compound, space group, case, measured, method, mean atomic volume [Å³ per atom]
Ga4SSe3, #8, "ordered, space group Cm, 50% unlike pairs", -, HSE06+D3, 24.2
LaAg5Se4, C2/m, -1.6% biaxial strain in the (100) plane, -, r²SCAN, 24.2
Ga2NiPtZr8, #89, -, -, HSE, 19.9
BaCa3Cu2Rh6, #160, uniaxially strained by -1.2% along [0001], -, GGA-PBEsol, 17.4
hexagonal NiO3Sr, #194, biaxially strained by +0.8% in the (11-20) plane, -, HSE, 12.0
γ-Bi2O7Sn2, -, uniaxially strained by -1% along [110], -, r²SCAN, 13.6
Al4CoCu2Ta, #123, -, -, GGA-PBEsol, 13.6
HgIn2Pt3, #123, biaxially strained by +1.5% in the (001) plane, -, PET-OMAD-S (machine-learned potential), 17.3
BaSb2Zn, #139, -, -, r²SCAN, 30.4
O6RuSrTe, #162, -, -, r²SCAN, 14.5
SrCuO2, Cmcm, -3.6% uniaxial strain along [001], -, WC, 13.9
Li2O, I41/amd, -, Li2O (Fm-3m): volume 8.26 Å³/atom (diffraction), GGA-PBEsol, 9.1
Al2As3In2P, #35, biaxially strained by -1.5% in the (001) plane, -, HSE, 24.4
AgAu2Ba4CuO8, #139, -, -, GGA-PBEsol, 17.2
hexagonal AsRuZr, -, -, -, GGA-PBEsol, 16.1
Cl5Lu2O2, #65, -, -, MACE-MPA-0 (machine-learned potential), 26.1
C13H6Se12, #2, -, -, r2SCAN+D3(BJ), 16.9
C2S5SeTl4, #5, -, -, GGA-PBEsol, 24.3
Heusler Co2FeGe, -, biaxially strained by +2% in the (001) plane, -, mBEEF, 11.7
CaO6Sn2Zn3, #99, -, -, r2SCAN+D3(BJ), 15.6
MoO6W, #99, biaxially strained by -3% in the (001) plane, -, r²SCAN, 13.9
Al8AsP7, #42, -, -, r²SCAN, 20.8
Co2Ge4NiPd, #6, -, -, LDA, 13.3
α-PtTi, -, uniaxially strained by +1.5% along [010], unstrained PtTi (Pm-3m): volume 16.26 Å³/atom (diffraction), GGA-PBEsol, 15.2